vdW-DF-C09 run on Ga2TaPO8 in Cmmm, at 6 GPa finished: volume = 9.6 Å³/atom
DFT (LDA) run on Cd2OSe in #129 finished: volume = 18.0 Å³/atom
DFT-PBEsol run on BaLaN in #129 finished: volume = 30.2 Å³/atom
vdW-DF3-opt1 run on Au2PbGa2 in #194 finished: volume = 21.6 Å³/atom
DFT-r2SCAN run on Ta2MoRe in Fm-3m finished: volume = 16.4 Å³/atom
DFT-r2SCAN run on rokühnite (H4FeO2Cl2), +3% [001] uniaxial strain (remark: doubtful: the cells may be in different spin or electronic states, so their differences needn't come from the stated change) finished: volume = 12.3 Å³/atom; vs experiment: unstrained H4FeO2Cl2 (C2/m): volume = 12.06 Å³/atom (diffraction)
HSE06+D3(BJ) run on C8H12S4 in #2 finished: volume = 11.0 Å³/atom
DFT-r2SCAN run on Al4Se4TeS in #25, +3% (100) biaxial strain finished: volume = 29.5 Å³/atom
SevenNet-l3i5 (machine-learned potential) run on Hf3Mo2C2N3 in R3m, at 5 GPa finished: volume = 11.2 Å³/atom
DFT-r2SCAN run on WRu3 in #44, -3% [001] uniaxial strain finished: volume = 14.0 Å³/atom
DFT-HSE06 run on IrAg in #221 finished: volume = 15.5 Å³/atom
BEEF-vdW run on Pt5Ga3 in #55 finished: volume = 15.5 Å³/atom; vs experiment: Pt5Ga3 (Cmmm): volume = 14.74 Å³/atom (diffraction)